DFT-r2SCAN run on CaSrICl3 (space group R3m) (remark: without LO-TO splitting) finished: highest phonon wavenumber at q = 0 (without LO–TO splitting) = 203 1/cm
PET-OMAD-S (machine-learned potential) run on tetragonal palladium monoxide (space group P42/mmc) (remark: without LO-TO splitting) finished: highest phonon wavenumber at q = 0 (without LO–TO splitting) = 623 1/cm; vs lab value: highest zone-centre phonon 651 cm⁻¹ (single crystal, polarized Raman scattering)
rVV10 run on Zr3SSeTe4 (space group P3m1), +1% biaxial strain in the (0001) plane (remark: without LO-TO splitting) finished: highest phonon wavenumber at q = 0 (without LO–TO splitting) = 261 1/cm
rVV10 run on hexagonal tin zinc selenide (SnZnSe2) (space group P63mc) (remark: without LO-TO splitting) finished: highest phonon wavenumber at q = 0 (without LO–TO splitting) = 217 1/cm
MACE-MPA-0 (machine-learned potential) run on hexagonal dihafnium sulfide (Hf2S) (space group P63/mmc), +2.4% biaxial strain parallel to (10-10) (remark: without LO-TO splitting) finished: highest phonon wavenumber at q = 0 (without LO–TO splitting) = 261 1/cm
DFT-PBEsol run on CdHgZnSe3 (space group Pmm2) (remark: without LO-TO splitting) finished: highest phonon wavenumber at q = 0 (without LO–TO splitting) = 218 1/cm
DFT-PBEsol run on monoclinic N2 O1 Ti1 Zr1 (space group C2/m) (remark: without LO-TO splitting) finished: highest phonon wavenumber at q = 0 (without LO–TO splitting) = 665 1/cm
DFT-r2SCAN run on LiNbO3-type ZnSnO3 (space group R3c), +3% biaxial strain in the (11-20) plane, other dimensions held (remark: without LO-TO splitting) finished: highest phonon wavenumber at q = 0 (without LO–TO splitting) = 642 1/cm